Calculated properties

Q: What does r²SCAN give for Hf11Sc3C13 in R-3m, no. 166?
A: The mean atomic volume is 13.0 Å^3/atom.

Experiment gives SnO2 (P42/mnm) a volume of 11.92 Å³/atom (diffraction).
Task: estimate the r²SCAN result for tin(IV) oxide (SnO2) in Pbcn, no. 60.
Answer: mean atomic volume 12.0 Å^3/atom

Q: What does r²SCAN give for HfSc4N5 in I4/m, no. 87?
A: The mean atomic volume is 11.4 Å^3/atom.

Task: estimate the r²SCAN result for Na7MgScGe4Se12 in P2.
Answer: mean atomic volume 24.7 Å^3/atom

Task: estimate the PBEsol result for Ga2Ni2Li2Si in R-3m, no. 166.
Answer: mean atomic volume 12.0 Å^3/atom

Q: What does r²SCAN give for NiCo3Si4 in P1, no. 1?
A: The mean atomic volume is 10.7 Å^3/atom.

Task: estimate the r²SCAN result for CaY6ThC10 in Pm.
Answer: mean atomic volume 16.5 Å^3/atom

Task: estimate the r2SCAN+rVV10 result for AuLaI2 in C2/m, no. 12.
Answer: mean atomic volume 32.8 Å^3/atom

Task: estimate the r²SCAN result for TlIr2As2 in I4/mmm, no. 139.
Answer: mean atomic volume 21.6 Å^3/atom

Q: What does r2SCAN+U give for Ti3AlO8 in Pmmn, no. 59?
A: The mean atomic volume is 11.1 Å^3/atom.

Task: estimate the rev-vdW-DF2 result for NbAlSe2I5 in C2/m, no. 12.
Answer: mean atomic volume 34.9 Å^3/atom

Q: What does r²SCAN give for Au2Ba2Ge in Immm, no. 71?
A: The mean atomic volume is 28.4 Å^3/atom.

Task: estimate the r²SCAN result for V4Si5As3 in P4mm, no. 99.
Answer: mean atomic volume 14.1 Å^3/atom

Task: estimate the PBEsol result for Ir8Pd3Hg3CdGa3Al6 in Pmm2.
Answer: mean atomic volume 14.9 Å^3/atom

Experimentally, WCu2O4 (P1) has a volume of 12.58 Å³/atom (diffraction).
Q: What does r²SCAN give for WCu2O4 in Pbcn, no. 60?
A: The mean atomic volume is 12.6 Å^3/atom.

Q: What does r²SCAN give for Cu3YSr2O7 in Pmmm, no. 47?
A: The mean atomic volume is 12.4 Å^3/atom.

Task: estimate the HSE06 result for AlBa2SbS2 in Pnma, no. 62.
Answer: mean atomic volume 30.7 Å^3/atom

Task: estimate the r²SCAN result for Ta12Nb12In7C12 in R3m.
Answer: mean atomic volume 15.0 Å^3/atom

Task: estimate the r2SCAN+rVV10 result for SnMgAg2O4 in C2/c, no. 15.
Answer: mean atomic volume 13.2 Å^3/atom

Task: estimate the r2SCAN+rVV10 result for NbCsN2 in I-42d, no. 122.
Answer: mean atomic volume 20.8 Å^3/atom

As measured, AlSb (F-43m) has a volume of 28.86 Å³/atom (diffraction).
Task: estimate the HSE06 result for AlSb in F-43m.
Answer: mean atomic volume 29.4 Å^3/atom

Q: What does r²SCAN give for Na23InC12N24 in Cm, no. 8?
A: The mean atomic volume is 13.1 Å^3/atom.

Q: What does r²SCAN give for W4NiMgN8 in P2/m, no. 10?
A: The mean atomic volume is 10.7 Å^3/atom.

Q: What does r2SCANh give for In20Bi11AgO48 in C2, no. 5?
A: The mean atomic volume is 14.7 Å^3/atom.